{"compound": "Zr3Fe4Sb2", "space_group": "P31m", "system": "neutral Zr-on-Fe antisite defect (9-fold site), 27-atom cell, chemical potentials of the pure elements", "method": "GGA-PBEsol", "formation enthalpy [eV]": 1.93}
{"compound": "Ti4CN3", "space_group": "R-3m", "system": "Cl on the C site, 1 of 4 replaced", "method": "SevenNet-0 (machine-learned potential)", "ΔE_sub [eV]": 0.40}
{"compound": "Pb4SnTe5", "space_group": "R-3m", "method": "r²SCAN", "lattice parameter a [Å]": 4.598, "cell length c [Å]": 56.36, "ρ_calc [g/cm3]": 7.656, "average nearest-neighbour interatomic distance [Å]": 3.244, "smallest interatomic separation [Å]": 3.202}
{"compound": "YSc2Al2N5", "space_group": "C2/m", "method": "GGA-PBEsol", "average electron effective mass [m0]": 0.31}
{"compound": "L12 PtAu3", "method": "GGA-PBE", "ΔE_mix vs. Fm-3m Pt and Fm-3m Au [meV atom⁻¹]": 36.05}
{"compound": "GePb2", "space_group": "I-4m2", "system": "(100) surface, 4.7 Å film", "method": "r²SCAN", "remark": "doubtful: it includes the strain energy of another functional's geometry", "surface energy σ [J/m2]": 0.30}
{"compound": "Cu3Sn", "space_group": "P6_3/mmc", "system": "(0001) surface plane, d_slab = 4.2 Å", "method": "r²SCAN", "DOS within ~0.2 eV of EF [states/eV per atom]": 0.471}
{"compound": "ZrSn2SeS5", "system": "sheet", "method": "GGA-PBEsol", "remark": "doubtful", "EA [eV]": 5.60}
{"compound": "Pt2GeSi", "space_group": "Pmn2_1", "method": "GGA-PBE", "lattice parameter a [Å]": 3.652, "unit-cell parameter b [Å]": 5.796, "cell length c [Å]": 6.073, "ρ_calc [g/cm3]": 12.68, "average nearest-neighbour interatomic distance [Å]": 2.477, "smallest interatomic separation [Å]": 2.435}
{"compound": "ZrPtSi", "space_group": "Pnma", "system": "(001) surface plane, d_slab = 18.8 Å", "method": "GGA-PBEsol", "average nearest-neighbour interatomic distance [Å]": 2.555, "z_max − z_min of the slab's atomic positions [Å]": 17.50, "smallest interatomic separation [Å]": 2.407}
{"compound": "CdHgZn3S5", "space_group": "R3m", "method": "GGA-PBE", "average electron effective mass [m0]": 0.13}
{"compound": "In2Al2PAs3", "space_group": "Cm", "system": "(010) surface, 10.3 Å film", "method": "LDA", "EA [eV]": 4.42}
{"compound": "LaY3Ge2I4", "space_group": "Pm", "method": "PBE+D3(BJ)", "volume [Å^3/atom]": 32.9}
{"compound": "L10 CoPt", "space_group": "P4/mmm", "lab value": "ordered moment = 1.7 μB (for Co, on a powder)", "method": "GGA-PBE", "DOS within ~0.2 eV of EF [states/eV per atom]": 1.063, "average Fermi velocity [10⁵ m/s]": 4.008, "spin polarisation of the electronic states near the Fermi level [%]": -62.20, "maximum spin magnetic moment on a single atom [μB]": 1.879}
{"compound": "GaAlS3", "space_group": "Cc", "system": "(010) surface plane, d_slab = 12.8 Å", "method": "r2SCAN+rVV10", "ionisation energy [eV]": 6.71}
{"compound": "MnP-type PtGe", "system": "(010) surface plane, d_slab = 7.4 Å", "method": "PET-OMat-S (machine-learned potential)", "surface energy σ [J/m2]": 1.02}